When a neutral Cu vacancy (VCu) in Cu1 Ni4 Sc1 in F4̄3m (24-atom cell, from the pure elements) is calculated with DFT (PBEsol), the formation energy E_f is 1.58 eV.
We ran DFT (r2SCAN) on a neutral Au vacancy in YAuBi2 in P4/mmm (32-atom cell) and found that its density of states within about 0.4 eV of the Fermi energy is 0.452 states/eV per atom.
When the orthorhombic antiperovskite Ba₃GeO (001) surface (3.7 Å film) is calculated with HISS, the theoretical bandgap energy is 0.23 eV. Experiment gives bulk Ba3GeO (orthorhombic inverse perovskite, Pnma) a band gap of 0.58 eV (ceramic, 300 K, diffuse reflectance).
When SrCaMg5Ag in Pm is calculated with LAK (remark: doubtful: it includes the strain energy of another functional's geometry), the mixing energy relative to SrCaAg₆ and SrCaMg₆ in the Pmm2 structure is -13.53 meV/atom.